Computed values

In experiments on HfSi2 (Cmcm), a = 3.677, b = 14.55, c = 3.649 Å (X-ray diffraction, on the paper's own axes) and the density is 8.03 g/cm³ (theoretical density).
Q: What does GGA-PBE give for C49 HfSi2?
A: The cell parameter a is 3.682 angstrom, the lattice parameter b is 14.60 angstrom, the c-axis lattice parameter is 3.658 angstrom, the crystallographic density Dx is 7.927 g/cm3 and the mean NN distance is 2.571 angstrom.

Q: What does PBE+D3(BJ) give for InGaSe2 (P-6m2)?
A: The cell parameter a is 3.900 angstrom, the c-axis lattice parameter is 16.23 angstrom, the crystallographic density Dx is 5.320 g/cm3 and the mean NN distance is 2.557 angstrom.

As measured, Ga2 Te5 (I4/m) has a = 7.913, c = 6.848 Å (X-ray diffraction) and a density of 5.85 g/cm³ (tetragonal).
Q: What does GGA-PBEsol give for Ga2 Te5 (I4/m)?
A: The cell parameter a is 7.857 angstrom, the c-axis lattice parameter is 6.810 angstrom, the crystallographic density Dx is 6.142 g/cm3 and the mean NN distance is 2.704 angstrom.

Q: What does DFT-LDA give for an isolated sheet of Bi3 Sb1 Te6?
A: The cell parameter a is 4.270 angstrom, the lattice parameter b is 7.407 angstrom, the mean NN distance is 3.014 angstrom and the thickness t measured between outermost atomic centres is 7.437 angstrom.

Q: What does GGA-PBE give for Hg2 Ni2 Sm3 (Pnma)?
A: The cell parameter a is 19.78 angstrom, the lattice parameter b is 4.054 angstrom and the c-axis lattice parameter is 7.998 angstrom.

Task: estimate the GGA-PBEsol result for GeSn2N4 (P21/m) (at 5 GPa).
Answer: cell parameter a 8.685 angstrom, lattice parameter b 3.278 angstrom, c-axis lattice parameter 8.270 angstrom, crystallographic density Dx 5.961 g/cm3, mean NN distance 1.906 angstrom and average Sn-site bond length (4 nearest neighbors) 2.011 angstrom

As measured, unstrained Al3 Cu4 (ζ) has a density of 5.6 g/cm³.
Q: What does r²SCAN give for Al3 Cu4 (C2/m) (+2% (001) biaxial strain)?
A: The cell parameter a is 8.662 angstrom, the lattice parameter b is 2.793 angstrom, the c-axis lattice parameter is 7.442 angstrom, the crystallographic density Dx is 6.183 g/cm3, the mean NN distance is 2.541 angstrom and the distance from copper to the closest atom in its first coordination shell is 2.520 angstrom.

Q: What does GGA-PBEsol give for HfMoN2 (P-6m2) (+1.5% biaxial strain in the (11-20) plane)?
A: The cell parameter a is 3.003 angstrom, the c-axis lattice parameter is 5.593 angstrom, the crystallographic density Dx is 11.66 g/cm3, the mean NN distance is 2.184 angstrom, the distance from hafnium to the closest atom in its first coordination shell is 2.271 angstrom and the longest center-to-vertex distance in the Hf coordination polyhedron is 2.281 angstrom.

In experiments on unstrained Al3 C5 Zr3 (P63/mmc), a = 3.347, c = 27.642 Å (powder, X-ray diffraction) and the density is 5.02 g/cm³ (ceramic).
Task: estimate the GGA-PBE result for Al3 C5 Zr3 (P6_3/mmc) (-1.5% strain applied along the [1-100] axis).
Answer: cell parameter a 3.321 angstrom, c-axis lattice parameter 27.78 angstrom, crystallographic density Dx 5.142 g/cm3, mean NN distance 2.138 angstrom, distance from carbon to the closest atom in its first coordination shell 1.925 angstrom and longest center-to-vertex distance in the C coordination polyhedron 2.381 angstrom

Q: What does rev-vdW-DF2 give for B8 N7 P1 (Fmm2)?
A: The cell parameter a is 5.216 angstrom, the lattice parameter b is 13.25 angstrom, the c-axis lattice parameter is 9.035 angstrom, the crystallographic density Dx is 2.292 g/cm3 and the mean NN distance is 1.487 angstrom.

Task: estimate the rev-vdW-DF2 result for Ge2SbAlTe5 (P3m1) (-1% biaxial strain in the (0001) plane).
Answer: cell parameter a 4.142 angstrom, c-axis lattice parameter 17.03 angstrom, crystallographic density Dx 6.117 g/cm3, mean NN distance 2.900 angstrom, distance from tellurium to the closest atom in its first coordination shell 2.774 angstrom and longest center-to-vertex distance in the Te coordination polyhedron 3.224 angstrom

Task: estimate the GGA-PBE result for InGaAlP3 (Imm2) (+2% biaxial strain in the (001) plane).
Answer: cell parameter a 4.070 angstrom, lattice parameter b 4.076 angstrom, c-axis lattice parameter 16.67 angstrom, crystallographic density Dx 3.657 g/cm3, mean NN distance 2.440 angstrom and distance from aluminum to the closest atom in its first coordination shell 2.409 angstrom

In experiments on BN (F-43m), a = 3.615 Å (zinc blende, high-pressure form) and the density is 3.49 g/cm³ (zincblende, ceramic, sintered compact).
Task: estimate the GGA-PBEsol result for BN (F-43m).
Answer: cell parameter a 3.608 angstrom, crystallographic density Dx 3.510 g/cm3 and mean NN distance 1.562 angstrom

Q: What does rev-vdW-DF2 give for F1 Sb1 W1 (P-6m2) (pressurized to 1 GPa)?
A: The cell parameter a is 3.013 angstrom, the c-axis lattice parameter is 13.46 angstrom, the crystallographic density Dx is 10.19 g/cm3, the mean NN distance is 2.590 angstrom and the average Sb-site bond length (9 nearest neighbors) is 2.957 angstrom.

Q: What does r²SCAN give for N3 Ti2 Zr1 (Immm)?
A: The cell parameter a is 3.088 angstrom, the lattice parameter b is 4.383 angstrom, the c-axis lattice parameter is 9.274 angstrom, the crystallographic density Dx is 6.059 g/cm3, the mean NN distance is 2.136 angstrom and the distance from zirconium to the closest atom in its first coordination shell is 2.191 angstrom.

In the lab, unstrained NiB (orthorhombic, Cmcm) shows a density of 7.17 g/cm³ (theoretical density).
Q: What does GGA-PBEsol give for NiB (P63/mmc) (+2% biaxial strain in the (0001) plane)?
A: The cell parameter a is 3.410 angstrom, the c-axis lattice parameter is 3.368 angstrom, the crystallographic density Dx is 6.806 g/cm3, the mean NN distance is 1.913 angstrom, the distance from nickel to the closest atom in its first coordination shell is 2.141 angstrom and the longest center-to-vertex distance in the Ni coordination polyhedron is 2.141 angstrom.